Computed values

At the DFT-r2SCAN level, wurtzite-derived Mg₂SbN₃ shows a volume of 13.5 Å³/atom.
According to r2SCAN+U, LaCu₂O₄ (C2/c) has a volume of 12.1 Å³/atom.
At the DFT-r2SCAN level, Pd₂Si (P-62m) shows a volume of 14.1 Å³/atom. Measurements on Pd2Si (P-62m) find a volume of 13.94 Å³/atom (diffraction).
At the DFT-r2SCAN level, Al₄GeO₈ (C2/m) shows a volume of 9.9 Å³/atom.
At the DFT-r2SCAN level, KBaBiO₄ (I4mm) shows a volume of 17.2 Å³/atom.
According to r2SCAN+U, BaNi3V2O8(OH)2 (R-3m) has a volume of 11.6 Å³/atom. In the lab, BaNi3V2O8(OH)2 (C2/m) shows a volume of 11.60 Å³/atom (293 K, diffraction).
At the DFT-r2SCAN level, Y₃Ni₂Si₂ (Pbcm) shows a volume of 18.9 Å³/atom.
At the r2SCAN+rVV10 level, CaSnTe2 (R-3m) shows a volume of 32.4 Å³/atom.
According to DFT-PBEsol, Y₁₂Ni₆Pb (Im-3) has a volume of 23.4 Å³/atom.
According to DFT-HSE06, chalcopyrite ZnSiAs₂ has a volume of 21.7 Å³/atom.
According to r2SCAN+rVV10, CaMgAl (Imma) has a volume of 24.1 Å³/atom.
At the DFT-r2SCAN level, Mn₃ZnN antiperovskite shows a volume of 12.2 Å³/atom. Experimentally, it has a volume of 11.88 Å³/atom (diffraction).
According to DFT-r2SCAN, Ti₆PtAu (Pm-3) has a volume of 16.2 Å³/atom.
According to r2SCAN+U, NiThO₃ (Pnma) has a volume of 12.2 Å³/atom.
According to DFT-r2SCAN, YbPdSn₂ (Cmcm) has a volume of 22.7 Å³/atom. Measurements on it find a volume of 22.63 Å³/atom (diffraction).
At the r2SCAN+rVV10 level, Cs5AsS4F2 (Amm2) shows a volume of 34.8 Å³/atom.
According to DFT-r2SCAN, Li₂Pt (P6/mmm) has a volume of 13.3 Å³/atom. Experiment gives it a volume of 13.52 Å³/atom (diffraction).
According to DFT-r2SCAN, LiCN (Pnma) has a volume of 17.5 Å³/atom. Experimentally, it has a volume of 17.69 Å³/atom (diffraction).
According to r2SCAN+rVV10, RbHgBi (P6₃/mmc) has a volume of 38.4 Å³/atom.
According to r2SCAN+rVV10, AgSb₄Se₇ (P-3m1) has a volume of 25.8 Å³/atom.
According to r2SCAN+rVV10, Ag2InGaTe4 (I-4) has a volume of 31.8 Å³/atom.
At the r2SCAN+U level, BaCrF₅ (P2₁2₁2₁) shows a volume of 13.9 Å³/atom.
According to DFT-r2SCAN, LaTh₃Bi₄ (Cmmm) has a volume of 34.7 Å³/atom.
According to r2SCAN+rVV10, Sr5Bi2Te2S6 (P-3m1) has a volume of 28.9 Å³/atom.
According to DFT-PBEsol, Zr₄IrGa (P4/mcc) has a volume of 19.8 Å³/atom.
According to DFT-r2SCAN, Mn₂Fe₃Al (Cmmm) has a volume of 12.5 Å³/atom.
According to r2SCAN+rVV10, tetragonal TlInSe₂ has a volume of 27.9 Å³/atom. As measured, it has a volume of 27.90 Å³/atom (diffraction).
At the DFT-r2SCAN level, Co6Al5Si (Cmmm) shows a volume of 11.2 Å³/atom.
According to DFT-HSE06, AgZnPS₄ (Pna2₁) has a volume of 21.4 Å³/atom. In the lab, it shows a volume of 20.59 Å³/atom (diffraction).
At the r2SCANh level, BaPd3P2 (C2/m) shows a volume of 18.3 Å³/atom.
According to DFT-r2SCAN, ZrSnO₄ (P2/c) has a volume of 12.2 Å³/atom.
According to r2SCAN+rVV10, VSe5 (Cmcm) has a volume of 23.9 Å³/atom.